Simulation summary

In the lab, CaMg2Bi2 (P-3m1) shows a volume of 29.57 Å³/atom (173 K, diffraction). When trigonal CaMg2Bi2 (P-3m1) is calculated with LDA, the atomic volume is 28.4 Å3/atom.

Measurements on Ag2Nb(S2)(P2S6) (Pnma) find a volume of 20.92 Å³/atom (diffraction). When Ag2Nb(S2)(P2S6) (Pnma) is calculated with revPBE+D3, the atomic volume is 19.8 Å3/atom.

Measurements on Ca2Ge (P63mc) find a volume of 31.39 Å³/atom (diffraction). We ran r2SCAN on orthorhombic dicalcium germanide and found that its atomic volume is 27.8 Å3/atom.

Experiment gives BaLa2ZnO5 (I4/mcm) a volume of 15.37 Å³/atom (diffraction). We ran BLYP on BaLa2ZnO5 (I4/mcm) and found that its atomic volume is 16.3 Å3/atom.

When C15 GdAl2 is calculated with r²SCAN+rVV10, the atomic volume is 20.3 Å3/atom.

Experiment gives CuI (F-43m) a volume of 27.74 Å³/atom (diffraction). We ran revPBE+D3 on gamma-CuI (F-43m) and found that its atomic volume is 26.2 Å3/atom.

We ran r²SCAN-L on 1T-vanadium(IV) selenide (P-3m1) and found that its atomic volume is 21.6 Å3/atom.

As measured, TlInTe2 (I4/mcm) has a volume of 32.28 Å³/atom (diffraction). We ran r2SCAN on tetragonal thallium indium telluride (I4/mcm) and found that its atomic volume is 34.1 Å3/atom.

Experiment gives BaSn2S5 (Pccn) a volume of 25.21 Å³/atom (293 K, diffraction). When BaSn2S5 (Pccn) is calculated with r²SCANh, the atomic volume is 25.9 Å3/atom.

As measured, Ba6SbB3S12 (P21/c) has a volume of 25.59 Å³/atom (293 K, diffraction). We ran r2SCAN on monoclinic Ba6SbB3S12 (P2_1/c) and found that its atomic volume is 26.0 Å3/atom.

Experiment gives Ba2In2Se5 (Pbca) a volume of 30.57 Å³/atom (diffraction). We ran SCAN on Ba2In2Se5 (Pbca) and found that its atomic volume is 31.4 Å3/atom.

We ran rev-vdW-DF2 on hexagonal Re2C (P6_3/mmc) and found that its atomic volume is 11.6 Å3/atom.

In the lab, Pb4Ga4GeS12 (P-421c) shows a volume of 23.43 Å³/atom (293 K, diffraction). We ran HSE06 on Pb4Ga4GeS12 (P-421c) and found that its atomic volume is 24.6 Å3/atom.

Measurements on Cs2CdGe3S8 (P212121) find a volume of 28.32 Å³/atom (293 K, diffraction). When orthorhombic Cs2CdGe3S8 (P2_12_12_1) is calculated with rVV10, the atomic volume is 28.2 Å3/atom.

As measured, Ba2YInSe5 (Cmc21) has a volume of 29.37 Å³/atom (153 K, diffraction). We ran vdW-DF-cx on Ba2YInSe5 (Cmc21) and found that its atomic volume is 29.0 Å3/atom.

Experiment gives BaTiSi3O9 (P-6c2) a volume of 13.31 Å³/atom (diffraction). We ran revPBE+D3 on benitoite-type BaTiSi3O9 and found that its atomic volume is 13.6 Å3/atom.